Calculated properties

Q: What does HSE06 give for Sr2PtPd3 (space group R-3m)?
A: The volume per atom is 20.3 Å³/atom.

Q: What does HSEsol+SOC give for Hf3In (space group Pm-3n) (at 6 GPa)?
A: The volume per atom is 20.3 Å³/atom.

Task: estimate the r2SCAN result for palladium platinum silver sulfide (Pd3PtAg2S6) (space group P-3m1) (4 GPa).
Answer: volume per atom 17.6 Å³/atom

Task: estimate the rev-vdW-DF2 result for intermetallic CaZr2Pd2 (space group I4/mmm).
Answer: volume per atom 23.0 Å³/atom

Task: estimate the r2SCAN result for InGa2N2As (space group P3m1) (ε_biax = +2.4% in the (10-10) plane).
Answer: volume per atom 16.7 Å³/atom

Task: estimate the vdW-DF2 result for delafossite PdCoO2 (ε_biax = -1.2% in the (0001) plane).
Answer: volume per atom 11.2 Å³/atom

Task: estimate the HSE06 result for calcium yttrium ruthenium silicide (CaYRu2Si2) (space group P4mm).
Answer: volume per atom 19.4 Å³/atom

Q: What does r2SCAN+D3(BJ) give for chromium iridium selenide (CrIrSe) (space group Cmcm)?
A: The volume per atom is 17.6 Å³/atom.

Task: estimate the r2SCAN+SOC result for RbAg2YCl6 (space group R-3).
Answer: volume per atom 31.6 Å³/atom

Q: What does r2SCAN+D3(BJ)-ATM give for Y2In2Se5S (space group Cm) (-3% uniaxial deformation along [001])?
A: The volume per atom is 28.0 Å³/atom.

Task: estimate the PBEsol result for intermetallic Co2RhNi3Zn6 (space group Immm).
Answer: volume per atom 11.7 Å³/atom

Q: What does HSE06 give for Cu2HgSiSe4 (space group I-42m) (ε_biax = -1.5% in the (001) plane)?
A: The volume per atom is 22.5 Å³/atom.

Task: estimate the MACE-MPA-0 (machine-learned potential) result for manganese tungsten silicide (Mn2WSi) (space group Ama2).
Answer: volume per atom 12.5 Å³/atom

Task: estimate the r2SCAN result for cesium rubidium calcium fluoride (CsRbCaF4) (space group I4mm).
Answer: volume per atom 20.5 Å³/atom

Task: estimate the rMS-RPBEl result for FrAsN2 (space group Fd-3m).
Answer: volume per atom 17.9 Å³/atom

Q: What does optB88-vdW give for Mg2Cd3Te5 (space group R-3m)?
A: The volume per atom is 27.8 Å³/atom.

Task: estimate the PBEsol result for Cu2PSe4 (space group I-42m).
Answer: volume per atom 21.6 Å³/atom

Task: estimate the r2SCAN result for Pb2SeTe (space group Pmm2).
Answer: volume per atom 32.8 Å³/atom

Q: What does rigid-ion Morse (force field) give for ilmenite-type ZnGeO3?
A: The volume per atom is 9.7 Å³/atom.

Q: What does r2SCAN give for intermetallic Ti3Zn2In (space group Cmmm)?
A: The volume per atom is 16.7 Å³/atom.

Task: estimate the PET-OMat-S (machine-learned potential) result for defect chalcopyrite CdAl2S4.
Answer: volume per atom 23.3 Å³/atom
Experiment gives it a volume of 22.82 Å³/atom (diffraction).

Q: What does HSE06 give for potassium zinc oxide (K6Zn3O) (space group C2/m)?
A: The volume per atom is 37.7 Å³/atom.

Q: What does rSCAN give for ScSeCl (space group F-43m)?
A: The volume per atom is 22.5 Å³/atom.

Q: What does PBEsol give for cesium copper indium chloride (Cs2CuInCl6) (space group Fm-3m)?
A: The volume per atom is 25.8 Å³/atom.